Computed values

TiGeN2O [#9] was studied in r2SCAN, where its calculated band gap Eg equals 3.0 eV. GeSiCSn [#25] was studied in PBEsol, where its volume equals 18 Å^3/atom. dicesium trisulfide [#36] was studied in HSEsol, where its calculated band gap Eg equals 2.4 eV. Within GFN1-xTB (tight binding), PbSi3C2Ge2 [#35] is found to have a lowest zone-centre optic mode frequency (negative when imaginary) of 39.98 cm⁻¹. Within PBE, GaAl2SbAs2 [I-4m2] (remark: doubtful) is found to have a mean electronic dielectric constant ε∞ of 12.87 and a static refractive index n(0) averaged over directions of 3.587. lithium metaphosphate [#160] was studied in rev-vdW-DF2, where its elastic stiffness coefficient c44 equals -2.49 GPa. Within PBE, In2YAlN4 [I-42m] is found to have an average electron effective mass of 0.19 m0. NbTa2TiC4 [#65] was studied in PET-OMat-S (machine-learned potential), where its volume equals 11 Å^3/atom. Within LDA, CrTa2C3 [#71] is found to have a net magnetization of 0.3 μB per atom. Within LAK, SnTiPb2O6 [#99] (under biaxial strain of +2% in the (001) plane, other dimensions fixed) is found to have a calculated band gap Eg of 2.2 eV. Within PBE+D3(BJ), Ta2PtP3F3 [#8] is found to have a volume of 16 Å^3/atom. V3Al2N [P4132] (+3% biaxial strain in the (001) plane) was studied in r2SCAN, where its crystal density equals 4.917 g/cm^3, its average nearest-neighbour interatomic distance equals 2.207 Å, its shortest Al–X distance (X in the first shell) equals 2.473 Å, its longest center-to-vertex distance in the Al coordination polyhedron equals 2.901 Å and its relative change in the (001) interplanar spacing equals -1.893 %. Within r2SCAN, double perovskite Mn2SbFeO6 is found to have a largest on-site spin moment of 4.520 μB. Pb2Cs2Cl3Br3 [#115] (+2% biaxial strain parallel to (001)) was studied in PBE, where its volume equals 42 Å^3/atom. Within PBE, AuCuSn8 [C222] (+1% uniaxial strain along [010]) (remark: doubtful: the k-mesh, or the interpolation on it, may be too coarse) is found to have a volume of 25 Å^3/atom. ZrHfSr2O6 [#25] was studied in r2SCAN, where its average electron effective mass equals 0.53 m0. Within SevenNet-l3i5 (machine-learned potential), ordered Pt2Ge0.5Si0.5 [#26] is found to have a GH of 15.72 GPa, a VRH Young's modulus of 45.70 GPa, a Poisson's ratio (Hill) of 0.454, a polycrystalline longitudinal sound velocity of 3.440 km/s, a transverse elastic wave velocity in the polycrystal of 1.000 km/s and an elastic Debye temperature θD of 136.1 K. Within rVV10, germanium telluride [#72] is found to have a relative energy (rocksalt phase = 0) of 159.1 meV per atom. TaWCo4 [F-43m] (spins alternating (001) planes) was studied in LDA, where its electronic DOS in a window of about ±0.2 eV centered on the Fermi energy equals 1.725 states/eV per atom and its largest on-site spin moment equals 0.001 μB. Within r2SCAN, CsGeClI2 [#123] is found to have a GH of 13.81 GPa, a VRH Young's modulus of 34.60 GPa, an elastic stiffness coefficient c11 of 50.14 GPa, an elastic stiffness coefficient c12 of 5.64 GPa and an elastic stiffness coefficient c13 of 11.89 GPa. Within PBEsol, Ga2In3P3As2 [#44] (-0.5% biaxial strain parallel to (001)) is found to have a calculated lowest direct band-gap energy E_dir of 0.299 eV. When Te (P3221) at ambient pressure is measured, the highest zone-centre phonon is 141 cm⁻¹ (Raman at room temperature). Within PBE+D3, trigonal tellurium [#154] (P = 1.5 GPa) (remark: without LO-TO splitting) is found to have an ω_max(Γ) of 130 cm⁻¹. LiSbZr2O6 [#123] was studied in PBE, where its calculated band gap Eg equals 1.5 eV. Experimentally, InSb (zinc blende, F-43m) has a band gap of 0.23 eV (literature experimental data extrapolated to 0 K). rock-salt InSb [Fm-3m] was studied in PBE+SOC, where its calculated band gap Eg equals 0.0 eV. Cd3MgS2Se2 [#8] (-3% biaxial strain parallel to (001)) was studied in PW91, where its average electron effective mass equals 0.13 m0. Within LDA+U, Ti2WHfO8 [#25] (+1.5% biaxial strain parallel to (001)) is found to have an electronic DOS in a window of about ±0.4 eV centered on the Fermi energy of 0.140 states/eV per atom. Within MACE-MPA-0 (machine-learned potential), NbZrGe2O8 [I-4m2] is found to have an elastic stiffness coefficient c44 of 67.71 GPa, a Poisson's ratio (Hill) of 0.322, a polycrystalline longitudinal sound velocity of 7.336 km/s, a transverse elastic wave velocity in the polycrystal of 3.761 km/s and an elastic Debye temperature θD of 550.0 K. HfZrO4 [Pc] was studied in PBEsol, where its average electron effective mass equals 1.86 m0. VGeO4 [Cmmm] (on the lattice of MnGeO4) was studied in PBE, where its electronic DOS in a window of about ±0.2 eV centered on the Fermi energy equals 0.490 states/eV per atom, its DOS spin polarization near EF equals 95.33 % and its largest on-site spin moment equals 0.780 μB. Within HSE06, a two-dimensional (2D) nanosheet of copper iodide is found to have an electron affinity (EA) of 2.1 eV. Within PBE, InScYN3 [#156] is found to have a calculated lowest direct band-gap energy E_dir of 2.041 eV. Hg3GaN [Pm-3m] was studied in SevenNet-0 (machine-learned potential), where its elastic stiffness coefficient c11 equals 36.52 GPa, its elastic stiffness coefficient c12 equals 94.71 GPa and its elastic stiffness coefficient c44 equals -2.24 GPa.